- trigonal PtS2 in P-3m1, -1% isotropic strain within the (0001) plane: PBE+D3(BJ) (remark: doubtful: the gap is so narrow that the bands may be crossed or inverted) calculated minimum vertical band gap 0.674 eV
- CdSnSeTe in R3m: GGA-PBE mass per unit volume 6.434 g/cm³, average distance from each atom to its closest neighbor 2.986 Å, length of lattice vector a 4.328 Å, length of lattice vector c 20.89 Å, ⟨dNN⟩ (Cd site, 6-fold coordination) 2.994 Å
- orthorhombic KScZr2O6 in Amm2: GGA-PBEsol V/N 13.9 Å3/atom
- tetragonal SeMoO6 in P4/mmm, external pressure of 2.5 GPa: r2SCAN meta-GGA length of lattice vector a 3.704 Å, length of lattice vector c 7.291 Å, mass per unit volume 4.498 g/cm³, average distance from each atom to its closest neighbor 1.818 Å, ⟨dNN⟩ (Se site, 6-fold coordination) 1.822 Å
- tetragonal LuCuF2Cl2 in P4mm: r²SCAN+rVV10 V/N 16.7 Å3/atom
- scheelite-type AgTcO4, uniaxial [001] strain of +1%: optB88-vdW (remark: doubtful) hole eff. mass (directional harmonic avg.) 1.986 m0
- Cr6CoCu in P-6m2, on the lattice of V6CoCu: WC total magnetic moment per atom 0.28 Bohr magnetons per atom
- TiSiTe2 in Pmm2: DFT-LDA electronic DOS g(EF) 0.537 states/eV per atom
- monoclinic SnSi5Ge6 in Pm: HSE06@PBE calculated minimum vertical band gap 0.855 eV
- fluorite-type CoSi2 in Fm-3m: GGA-PBE elastic stiffness constant C44 86.69 GPa [measured: C44 84 GPa (single crystal, 298 K, ultrasonic)]
- BaLaSn2O6 in R32, at 6 GPa: GGA-PBE (V − V0)/V0 -4.266 %
- InGaO3 in R32, -2.25% biaxial strain in the (0001) plane: GGA-PBE V/N 11.4 Å3/atom [measured: unstrained InGaO3 (P63/mmc): volume 11.42 Å³/atom (diffraction)]
- tetragonal SnPbS2 in P4/mmm, sheared by +3% between the [110] and [001] axes: GGA-PBEsol E_strain 1.326 meV atom⁻¹, shear stress component 0.573 GPa
- Al4SbP3 in P-43m, +2% uniaxial strain along [001], other dimensions held: GGA-PBEsol average distance from each atom to its closest neighbor 2.441 Å, d_min(Sb–first shell) 2.588 Å, longest Sb bond length in the first coordination shell 2.588 Å
- pyrite-type RuS2 in Pa-3: GW (G0W0 from PBEsol) calculated minimum vertical band gap 0.781 eV [measured: smallest direct gap 1.85 eV]
- orthorhombic MnFePtNi5 in Amm2: GGA-PBEsol DOS within ~0.4 eV of EF 0.847 states/eV per atom, spin polarization near the Fermi level -18.48 %, max. atomic spin moment ms 3.288 Bohr magnetons